Calculated properties

compound	symmetry	method	remark	enthalpy of formation [eV per atom]	measured
CdGeO6Te	#149	r²SCAN	-	-1.44	-
Br6GaRbZn	#149	vdW-DF3-opt2	-	-1.22	-
BrCl3PdTl2	#38	PET-OMat-S (machine-learned potential)	-	-0.95	-
Mg6Ir2Au	P-3m1	PBEsol	-	-0.29	-
InN5Sc4	#71	r²SCAN	-	-1.74	-
CaLi2OTe	#123	BLYP	-	-1.84	-
PbSiSn2	#5	HSE06	-	0.19	-
K2CaMgP2	P-4m2	LDA	doubtful: it includes the strain energy of another functional's geometry	-0.76	-
AgBaP3Si2	#11	MACE-MPA-0 (machine-learned potential)	-	-0.40	-
LaZnAl	Imma	r²SCAN+SOC	-	-0.46	-
Al5CuTi4	#187	MACE-MPA-0 (machine-learned potential)	-	-0.25	-
PdPt2Si	#69	PBEsol	-	-0.57	-
BCu2LaZn2	#123	PBEsol	-	-0.11	-
S3Te2Zn5	#5	PBEsol+D3(BJ)	doubtful: it includes the strain energy of another functional's geometry	-0.61	-
BaHgSb2Sr	#36	rev-vdW-DF2	doubtful: it includes the strain energy of another functional's geometry	-0.87	-
Mg4PdTl	#97	PET-OMat-S (machine-learned potential)	-	-0.19	-
AlAsGa2SSe2	#8	r²SCAN	-	-0.76	-
GeNiRh2	#123	r²SCAN+rVV10	-	-0.27	-
Ag3Se5TeTl3	#8	HSE06	doubtful: it includes the strain energy of another functional's geometry	-0.12	-
CsCl-type strontia	-	RPA@r²SCAN	-	-2.65	SrO (Fm-3m): formation enthalpy = -592 kJ/mol (298 K, Kubaschewski thermochemical tables)
BNi6Y2	#225	PBEsol	-	-0.41	-
CdNaRbS4Sn	#82	LDA	-	-0.91	-
Rb2Te5	C2/m	PET-OMAD-S (machine-learned potential)	-	-0.53	-
AgBO2	I-42d	RPA@r²SCAN	-	-1.57	-